Q: What does BEEF-vdW give for Heusler InMnNi2?
A: The mean atomic volume is 14.3 Å^3/atom.
In experiments on it, the volume is 14.01 Å³/atom (diffraction).

Q: What does AFQMC give for K2Ca(CO3)2 (space group R-3m) (on the r2SCAN structure) (remark: in a supercell of 11 atoms, carried to the infinite crystal by the RPA)?
A: The mean atomic volume is 13.6 Å^3/atom.
Experimentally, K2Ca(CO3)2 (R-3m) has a volume of 13.80 Å³/atom (diffraction).

Q: What does rev-vdW-DF2 give for B1 hafnium(III) nitride?
A: The mean atomic volume is 11.6 Å^3/atom.
When HfN (Fm-3m) is measured, the volume is 11.53 Å³/atom (diffraction).

Task: estimate the vdW-DF-cx result for trigonal Te (space group P3121).
Answer: mean atomic volume 32.3 Å^3/atom
As measured, Te (P3121) has a volume of 34.00 Å³/atom (diffraction).

Task: estimate the revTPSS result for NaInTe2O6 (space group Pbca, orthorhombic).
Answer: mean atomic volume 15.1 Å^3/atom
In experiments on it, the volume is 14.96 Å³/atom (298 K, diffraction).

Task: estimate the revPBE+D3 result for ZnSm2BaO5 (space group Pnma, orthorhombic).
Answer: mean atomic volume 14.7 Å^3/atom
Measurements on it find a volume of 14.59 Å³/atom (diffraction).

Task: estimate the HSE06 hybrid DFT result for ruthenium diselenide (space group Pa-3, cubic).
Answer: mean atomic volume 17.4 Å^3/atom
As measured, it has a volume of 17.41 Å³/atom (diffraction).

Q: What does PBE0 give for YInO3 (space group P63cm)?
A: The mean atomic volume is 13.9 Å^3/atom.
Experimentally, YInO3 (P63cm) has a volume of 13.86 Å³/atom (diffraction).

Q: What does PET-OMat (a learned potential that was trained on PBE), at its own relaxed structure and not DFT's give for B2 CoHf?
A: The mean atomic volume is 15.8 Å^3/atom.
In experiments on CoHf (Pm-3m), the volume is 15.84 Å³/atom (diffraction).

Q: What does r2SCAN meta-GGA give for Cs3Sb2Br9 (space group P-3m1)?
A: The mean atomic volume is 38.6 Å^3/atom.
Experiment gives it a volume of 37.80 Å³/atom (diffraction).

Task: estimate the r2SCAN+rVV10 result for alpha-iron tetraphosphide (space group P21/c, monoclinic).
Answer: mean atomic volume 14.3 Å^3/atom
In the lab, FeP4 (C2221) shows a volume of 14.13 Å³/atom (diffraction).

Q: What does OFR2 give for B1 thorium(IV) carbide?
A: The mean atomic volume is 18.9 Å^3/atom.

Task: estimate the LAK result for Ta5Ge3 (space group I4/mcm).
Answer: mean atomic volume 17.0 Å^3/atom

Task: estimate the HSE06+D3 result for L12 PdAu3 (space group Pm-3m).
Answer: mean atomic volume 16.0 Å^3/atom

Q: What does r2SCANh give for CuDyGe (space group P63mc, hexagonal)?
A: The mean atomic volume is 18.7 Å^3/atom.

Task: estimate the DFT (PBEsol) result for Al2NiY (space group Cmcm, orthorhombic).
Answer: mean atomic volume 17.4 Å^3/atom